{"formula": "CuPt-ordered In0.5Ga0.5As", "sg": "R3m, rhombohedral", "case": "-2% biaxial strain in the (0001) plane", "xc": "MACE-MPA-0 (machine-learned potential)", "remark": "without LO-TO splitting", "maximum zone-center phonon frequency (no LO-TO splitting) [cm⁻¹]": 244}
{"formula": "ZrHfC2", "sg": "R-3m", "xc": "DFT-PBEsol", "remark": "without LO-TO splitting", "maximum zone-center phonon frequency (no LO-TO splitting) [cm⁻¹]": 680}
{"formula": "Mg2CdZnO4", "sg": "P4/mmm, tetragonal", "case": "at 6 GPa", "xc": "DFT-PBEsol", "remark": "without LO-TO splitting", "maximum zone-center phonon frequency (no LO-TO splitting) [cm⁻¹]": 597}
{"formula": "NbSiC2", "sg": "P3m1, trigonal", "xc": "MACE-MPA-0 (machine-learned potential)", "remark": "without LO-TO splitting", "maximum zone-center phonon frequency (no LO-TO splitting) [cm⁻¹]": 762}
{"formula": "ZrHfO4", "sg": "P21/c", "case": "-2.25% uniaxial strain along [001], other dimensions held", "xc": "MACE-MPA-0+D3(BJ) (machine-learned potential)", "remark": "without LO-TO splitting", "maximum zone-center phonon frequency (no LO-TO splitting) [cm⁻¹]": 780}
{"formula": "Ga3AlN3Sb", "sg": "P3m1, trigonal", "xc": "PET-OMAD-S (machine-learned potential)", "remark": "without LO-TO splitting", "maximum zone-center phonon frequency (no LO-TO splitting) [cm⁻¹]": 663}
{"formula": "YAlO3", "sg": "R-3c, rhombohedral", "case": "+2.25% biaxial strain in the (0001) plane", "xc": "DFT-PBEsol", "remark": "without LO-TO splitting", "maximum zone-center phonon frequency (no LO-TO splitting) [cm⁻¹]": 720}
{"formula": "Li2SnO2", "sg": "P-3m1, trigonal", "xc": "CHGNet 0.3.0 (machine-learned potential)", "remark": "without LO-TO splitting", "maximum zone-center phonon frequency (no LO-TO splitting) [cm⁻¹]": 517}
{"formula": "MgTiN2", "sg": "P6_3/mmc, hexagonal", "xc": "SevenNet-l3i5 (machine-learned potential)", "remark": "without LO-TO splitting", "maximum zone-center phonon frequency (no LO-TO splitting) [cm⁻¹]": 746}
{"formula": "CuAl5", "sg": "P-3m1, trigonal", "xc": "MACE-MPA-0 (machine-learned potential)", "remark": "without LO-TO splitting", "maximum zone-center phonon frequency (no LO-TO splitting) [cm⁻¹]": 267}
{"formula": "NbSe2", "case": "sheet, +2% biaxial strain in its plane", "xc": "PET-MAD-S 1.6 (machine-learned potential)", "remark": "without LO-TO splitting", "maximum zone-center phonon frequency (no LO-TO splitting) [cm⁻¹]": 271}
{"formula": "matlockite-type SrFCl", "sg": "P4/nmm, tetragonal", "case": "+1.5% uniaxial strain along [100]", "xc": "DFT-PBEsol", "remark": "without LO-TO splitting", "maximum zone-center phonon frequency (no LO-TO splitting) [cm⁻¹]": 308}
{"formula": "Fe7Co4Ni3", "sg": "P4mm, tetragonal", "xc": "MACE-MPA-0 (machine-learned potential)", "remark": "without LO-TO splitting", "maximum zone-center phonon frequency (no LO-TO splitting) [cm⁻¹]": 257}
{"formula": "WSSe", "sg": "P-3m1, trigonal", "case": "+4.5% shear strain between [1-100] and [11-20]", "xc": "PBE+D3(BJ)", "remark": "without LO-TO splitting", "maximum zone-center phonon frequency (no LO-TO splitting) [cm⁻¹]": 421, "lab value": "WSSe (P3m1): highest zone-centre phonon 422 cm⁻¹ (film, 1 layer, 10 K, Raman)"}
{"formula": "GaBAsSb", "sg": "R3m", "case": "on the lattice of InBAsSb", "xc": "PET-OMAD-S (machine-learned potential)", "remark": "without LO-TO splitting", "maximum zone-center phonon frequency (no LO-TO splitting) [cm⁻¹]": 516}
{"formula": "wurtzite InN", "xc": "PET-MAD-S 1.6 (machine-learned potential)", "remark": "without LO-TO splitting", "maximum zone-center phonon frequency (no LO-TO splitting) [cm⁻¹]": 571, "lab value": "InN (F-43m): highest zone-centre phonon 457 cm⁻¹ (film, Raman scattering)"}
{"formula": "CaF2-type PtAl2", "xc": "DFT-PBEsol", "remark": "without LO-TO splitting", "maximum zone-center phonon frequency (no LO-TO splitting) [cm⁻¹]": 299}
{"formula": "Al3BP2As2", "sg": "Pmm2, orthorhombic", "xc": "DFT (LDA)", "remark": "without LO-TO splitting", "maximum zone-center phonon frequency (no LO-TO splitting) [cm⁻¹]": 612}
{"formula": "GaAl3P2As2", "sg": "Pm, monoclinic", "case": "-1% biaxial strain in the (001) plane", "xc": "DFT-PBE", "remark": "without LO-TO splitting", "maximum zone-center phonon frequency (no LO-TO splitting) [cm⁻¹]": 427}
{"formula": "alpha-Ti", "sg": "P63/mmc", "case": "+0.5% uniaxial strain along [1-100]", "xc": "DFT (LDA)", "remark": "without LO-TO splitting", "maximum zone-center phonon frequency (no LO-TO splitting) [cm⁻¹]": 203}
{"formula": "RuOCl2", "case": "2D form, +1% biaxial strain in its plane", "xc": "DFT-PBE", "remark": "without LO-TO splitting", "maximum zone-center phonon frequency (no LO-TO splitting) [cm⁻¹]": 723}
{"formula": "stannite Cu2ZnGeTe4", "case": "+1.5% uniaxial strain along [001]", "xc": "DFT-r2SCAN", "remark": "without LO-TO splitting", "maximum zone-center phonon frequency (no LO-TO splitting) [cm⁻¹]": 222}
{"formula": "CuPt-ordered Ga0.5Al0.5As", "case": "-1.5% uniaxial strain along [0001]", "xc": "DFT-PBEsol", "remark": "without LO-TO splitting", "maximum zone-center phonon frequency (no LO-TO splitting) [cm⁻¹]": 365}
{"formula": "HfTiTaN3", "sg": "P-3m1, trigonal", "xc": "PET-OMAD-S (machine-learned potential)", "remark": "without LO-TO splitting", "maximum zone-center phonon frequency (no LO-TO splitting) [cm⁻¹]": 594}